{"compound": "ordered In0.375Ga0.625As", "space_group": "R3m", "system": "P = 4 GPa", "method": "DFT (r2SCAN)", "atomic volume [Å³ per atom]": 24}
{"compound": "Cd7S6Te", "space_group": "R-3m", "method": "DFT-PBEsol", "atomic volume [Å³ per atom]": 21}
{"compound": "Au6PdTi", "space_group": "C2/m", "system": "uniaxial [100] strain of +1%", "method": "DFT (r2SCAN)", "atomic volume [Å³ per atom]": 17}
{"compound": "BaO6RhSc", "space_group": "P312", "method": "BEEF-vdW", "atomic volume [Å³ per atom]": 16}
{"compound": "BaBi2Mg", "space_group": "I4/mmm", "method": "DFT-PBEsol", "atomic volume [Å³ per atom]": 33}
{"compound": "CInTiW", "space_group": "P6_3mc", "method": "DFT-PBEsol", "atomic volume [Å³ per atom]": 14}
{"compound": "ZnAl2O4", "space_group": "Cmcm", "method": "DFT-PBEsol", "atomic volume [Å³ per atom]": 9, "expt.": "ZnAl2O4 (Fd-3m): volume = 9.46 Å³/atom (diffraction)"}
{"compound": "C6H4F4Br2N2", "space_group": "P-1", "method": "HSE06+D3", "atomic volume [Å³ per atom]": 14}
{"compound": "B3Ga2N5", "space_group": "Cm", "system": "+0.75% biaxial strain parallel to (010)", "method": "PET-MAD-S 1.6 (machine-learned potential)", "atomic volume [Å³ per atom]": 8}
{"compound": "Mg2SeSn2Te3", "space_group": "R-3m", "method": "DFT (r2SCAN)", "atomic volume [Å³ per atom]": 28}
{"compound": "Al7As4Sb3", "space_group": "R3", "system": "uniaxial [0001] strain of +2.4%", "method": "hybrid DFT (HSE06)", "atomic volume [Å³ per atom]": 26}
{"compound": "K3SeTaTe3", "space_group": "R3m", "system": "uniaxial [0001] strain of +1%", "method": "DFT-PBEsol", "atomic volume [Å³ per atom]": 36}